Mg3Zn2CdO6 (P31m), (10-10) surface, 14.9 Å film; HSEsol; EA: 3.73 eV
GeBi2Te4 (R-3m), 2D slab, 2 monolayers; rev-vdW-DF2; EA: 4.43 eV
K2HCl(11-20) surface (R-3m), film 4.3 angstroms in thickness; DFT-r2SCAN; EA: 0.48 eV
NaCl-type CaSe(001) surface, film 11.8 angstroms in thickness; HSE06@PBE; EA: 2.10 eV [experiment: CaSe (Fm-3m): electron affinity = 2.32 eV (temperature dependence of conductivity and thermionic emission)]
ordered Ga0.5Al0.5Sb(11-20) surface (P3m1), film 4.3 angstroms in thickness; DFT-PBEsol; EA: 3.87 eV
Mg2Zn2STe3 (Cm), (010) surface, 6.4 Å film; DFT-PBEsol; EA: 3.58 eV
w-BN(11-20) surface, film 7.7 angstroms in thickness; HSE06@PBE; EA: 2.02 eV [experiment: BN (cubic, F-43m): electron affinity = -0.3 eV]
α-GeTe (R3m), (11-20) surface, 10.6 Å film; MS2; EA: 4.31 eV [experiment: GeTe (R3m): electron affinity = 4.2 eV (2e+20 carriers per cm³, from Al-Al2O3-GeTe junction, tunnelling)]
MoS2, sheet, under -2.4% of biaxial strain in its plane; DFT-HSE06; EA: 3.85 eV
ordered Ge0.5Si0.5O2(001) surface (P-421m), film 16.7 angstroms in thickness; DFT-r2SCAN; EA: 5.23 eV
Ga2AlSbAs2(100) surface (Imm2), film 8.3 angstroms in thickness; HSE06@PBE; EA: 3.77 eV
Ta2O5(010) surface (Pmmn), film 13.0 angstroms in thickness; AM05; EA: 4.53 eV [experiment: Ta2O5 (phase not stated): electron affinity = 3.3 eV]
BiSbSTe2(010) surface (Pm), film 6.3 angstroms in thickness; DFT (LDA); EA: 4.94 eV
Be3ZnS2Se2(11-20) surface (R3m), film 9.0 angstroms in thickness; DFT-HSE06; EA: 3.39 eV
InAl2Sb3(11-20) surface (P3m1), film 8.8 angstroms in thickness; PW91; EA: 3.88 eV
Sb2SSeTe (Pm), sheet, 3 layers; PBE+D3 (remark: doubtful); EA: 4.45 eV
CuPt-ordered Ga2PAs (R3m), (11-20) surface, 4.0 Å film; DFT-PBE; EA: 3.66 eV
TiSi3C4(11-20) surface (P3m1), film 7.8 angstroms in thickness; DFT-PBE; EA: 3.88 eV
ordered InSe0.5S0.5 (R3m), 2D slab, 1 layer thick; PBE+D3 (remark: doubtful); EA: 4.58 eV
Mo3SeS5, 2D slab; r2SCAN+rVV10 (remark: doubtful); EA: 4.44 eV
ε-GaSe, 2D slab, 2 monolayers; DFT (LDA); EA: 4.34 eV [experiment: GaSe (phase not stated): electron affinity = 3.35 eV]
AuAsTe2 (P3m1), (11-20) surface, 7.0 Å film; DFT-PBEsol; EA: 4.48 eV
Ga6Te3Se2S, sheet; PBE+D3 (remark: doubtful); EA: 4.33 eV
CdCl2 (R-3m), 2D slab, 1 layer thick; PBEsol+D3(BJ); EA: 4.13 eV
Zr2S2TeSe, 2D slab; DFT-r2SCAN; EA: 5.31 eV
CdPdO2 (Pmna), (110) surface, 3.5 Å film; DFT-r2SCAN; EA: 4.77 eV
1T-HfSe2 (P-3m1), sheet, 1 layer; rVV10; EA: 5.04 eV
SnSSe (P3m1), 2D slab, 1 layer thick; DFT (LDA) (remark: doubtful); EA: 5.29 eV
AlAs(110) surface, film 6.0 angstroms in thickness; HSEsol; EA: 4.92 eV [experiment: AlAs (zincblende, F-43m): electron affinity = 3.5 eV (298 K)]
stishovite (SiO2), (110) slab, film 5.9 angstroms in thickness; DFT (LDA); EA: 4.40 eV [experiment: SiO2 (amorphous): electron affinity = 0.9 eV (300 K, approximate)]
MoSe2, P_Se defect in a sheet, 1 of 24 replaced; HSEsol; EA: 5.40 eV
PbHgS2 (R3m), (11-20) surface, 4.1 Å film; LAK; EA: 3.09 eV